Computed values

compound & symmetry & case & method & remark & result & experiment \\
\hline
Mg2ZrTiO6 & C2/m & - & GGA-PBEsol & - & hole mass (harmonic mean over directions) 1.051 m_e; shear modulus (Hill average) 91.43 GPa; Young's modulus (Hill average) 236.7 GPa; Poisson's ratio (Hill average) 0.294; longitudinal speed of sound in a polycrystal 8.524 km/s & - \\
monoclinic ScSeF & C2/m & - & rVV10 & without LO-TO splitting & highest zone-center phonon frequency 376 cm⁻¹ & - \\
monoclinic IBrCl$_2$ & Cm & - & PET-OMat-S+D3(BJ) (machine-learned potential) & doubtful: the cell and its end members may not have kept one structure & energy of mixing from ICl and BrCl in the Cm structure 1.499 meV/atom & - \\
NaNdSe2 & R-3m & - & r²SCAN & - & net magnetic moment 0.75 μB per atom & - \\
AuZn5 & P-62m & at 2.5 GPa & TM & - & density of states within about 0.2 eV of the Fermi level 0.157 states/eV per atom & - \\
tetragonal CuNi$_2$Co$_3$ & P4/mmm & keeping the PtNi$_2$Co$_3$ lattice & r²SCAN & - & mean distance to the nearest neighbour 2.526 Å; mean distance from the Cu site to its 12 nearest neighbours 2.577 Å & - \\
monoclinic InGa$_2$AlP$_4$ & C2/m & - & HSE & - & volume 17.7 Å³ per atom & - \\
tetragonal AuPd$_2$Zn & P4/mmm & - & DFT-LDA & - & density of states within about 0.2 eV of the Fermi level 0.514 states/eV per atom & - \\
monoclinic BaSeO$_3$ & P2$_1$/m & - & r²SCAN & - & lattice constant a 4.709 Å; lattice constant b 5.660 Å; lattice constant c 6.864 Å; density 5.019 g/cm³; mean distance to the nearest neighbour 1.917 Å; β of the conventional cell 107.1 ° & a = 4.677, b = 5.645, c = 6.851 Å (single crystal, single-crystal X-ray diffraction, on the paper's own axes) \\
orthorhombic YSc$_2$InN$_4$ & Pmm2 & +1% (010) biaxial strain & r²SCAN & - & energy relative to the unstrained cell 2.680 meV/atom; mean in-plane stress, positive in tension 3.563 GPa & - \\
rhombohedral FrPtF$_6$ & R$\bar{3}$m & +1% (0001) biaxial strain & HSE03 & doubtful: the run may have ended in a false, metastable or unconverged electronic or spin state & lowest optical phonon at the zone centre (negative if imaginary) -517.7 cm⁻¹ & - \\
rhombohedral TaIrNiAl & R3m & - & HSE & - & theoretical band gap 0.00 eV & - \\
monoclinic Ag$_2$CdGeSe$_3$Te & Cm & +1.6% biaxial strain parallel to (010), zero out-of-plane strain & mBJ & - & theoretical band gap 0.63 eV & - \\
rhombohedral Ba$_2$LaTaO$_6$ & R$\bar{3}$ & -2% (0001) biaxial strain & DFT-LDA & - & theoretical band gap 3.65 eV & - \\
RbCrSe2 & R3m & - & DFT-LDA & - & largest spin moment on one atom 2.830 μB & - \\
cubic NiCuTe & F$\bar{4}$3m & -2% (001) biaxial strain & r²SCAN & - & volume 16.3 Å³ per atom & - \\
tetragonal LiSr$_2$NTe & P4/mmm & - & r²SCAN & - & formation energy -1.19 eV per atom & - \\
monoclinic Sn$_2$GeSiO$_8$ & C2/m & - & SevenNet-0+D3(BJ) (machine-learned potential) & - & lowest optical phonon at the zone centre (negative if imaginary) 117.1 cm⁻¹ & - \\
monoclinic ZnIn$_2$S$_2$Se$_2$ & C2 & - & r²SCAN & - & hole mass (harmonic mean over directions) 0.368 m_e & - \\
HfTiCSi & Pmn21 & - & GGA-PBEsol & without LO-TO splitting & highest zone-center phonon frequency 585 cm⁻¹ & - \\
orthorhombic W$_2$B$_3$ & Imm2 & - & SevenNet-l3i5 (machine-learned potential) & - & formation energy -0.32 eV per atom & - \\
tetragonal BiCuOS & P4/nmm & - & GGA-PBEsol & - & density 8.520 g/cm³; mean distance to the nearest neighbour 2.340 Å; lattice constant a 3.838 Å; lattice constant c 8.482 Å; mean distance from the Bi site to its 4 nearest neighbours 2.307 Å & a = 3.867, c = 8.546 Å (powder XRD) \\
LuRhPtAu & Pmmm & - & HISS & - & transverse speed of sound in a polycrystal 2.192 km/s; elastic Debye temperature 284.6 K & - \\
tetragonal ordered Hf$_{0.5}$Ti$_{0.5}$O$_2$ & I4$_1$/amd & - & r²SCAN & - & density 6.662 g/cm³; mean distance to the nearest neighbour 1.848 Å; lattice constant a 6.735 Å; lattice constant c 6.382 Å; mean distance from Ti to its 4 nearest neighbours 1.801 Å & Hf0.5Ti0.5O2 (Pbcn): density 7.21 g/cm³ \\